Task: estimate the WC result for a sheet of BiVBr6 (+2% uniaxial strain along a shortest lattice vector).
Answer: CBM depth below vacuum 5.72 eV

Q: What does LDA give for cubic perovskite LaAlO3?
A: The Hill-averaged shear modulus G_H is 152.1 GPa, the Young's modulus E in the Hill approximation is 370.2 GPa, the C11 is 379.4 GPa, the C12 is 137.7 GPa and the C44 is 177.3 GPa.

Q: What does AM05 give for CaAgCoAs2 (space group I-4m2, tetragonal) (-1.5% isotropic strain within the (001) plane)?
A: The net spin moment is 0.00 μ_B/atom.

In the lab, MnSe (P63mc) shows a volume of 24.70 Å³/atom (diffraction).
Task: estimate the WC result for MnSe (space group I-4m2, tetragonal).
Answer: V/N 23.0 Å3/atom